According to PBE, wolframite-type MnMoO4(0 0 1) (No. 13) (7.5 Å thick film) (remark: not the ground state) has a maximum site-projected spin moment of 3.811 μ_B.
At the PBE level, neutral hydrogen at an interstitial site in LuScSi2O7 (No. 5) (33-atom supercell) shows a maximum site-projected spin moment of 0.279 μ_B.
At the LDA level, Ti3VO8 (No. 6) shows a maximum site-projected spin moment of 0.965 μ_B.
At the r2SCAN level, TiNbO4 (P-421m) shows a maximum site-projected spin moment of 0.397 μ_B.
At the PBE level, a nitrogen-on-oxygen substitution (site 1 of 2) in KO (No. 189) (1 of 18 replaced) (remark: doubtful) shows a maximum site-projected spin moment of 0.238 μ_B.
At the rVV10 level, MnSb2F12 (No. 2) shows a maximum site-projected spin moment of 4.145 μ_B.
According to HSE06, MnBi2Te4 (No. 166) has a maximum site-projected spin moment of 4.447 μ_B. When it is measured, the ordered moment is 4.04 μB (for Mn, 10 K, neutron powder diffraction).
According to r2SCAN, Na6Mn2C2AsPO14 (No. 6) has a maximum site-projected spin moment of 4.556 μ_B and a Na3MnCPO7–Na3MnCAsO7 mixing energy (P21/m endmembers as reference) of 2.132 meV/atom.
At the PBEsol level, a neutral aluminum vacancy defect in ScBi2AlO6 (No. 146) (40-atom supercell) shows a maximum site-projected spin moment of 0.046 μ_B.
According to PBEsol, a sulfur-on-chlorine substitution in RbCl (No. 65) (-1.2% (110) epitaxial strain, dopant fraction 1/16) (remark: doubtful) has a maximum site-projected spin moment of 0.762 μ_B.
According to PBE, Co4Ni3PtB4 (No. 38) has a maximum site-projected spin moment of 0.975 μ_B.
According to PBEsol, Na2Mn2AsSb (No. 99) has a maximum site-projected spin moment of 3.443 μ_B.